Computed values

strontium ruthenium oxide (SrRu2O6) (space group No. 162), (10-11)-oriented surface, 13.5 Å slab; HSEsol (remark: doubtful: it includes the strain energy of another functional's geometry); surface energy per unit area: 0.3 J/m^2
chalcopyrite ZnSiAs2; GGA-PBEsol; calculated width of the largest electronic gap close to EF: 1.030 eV; calculated HOMO-LUMO gap: 1.030 eV; vs expt.: band gap 1.7 eV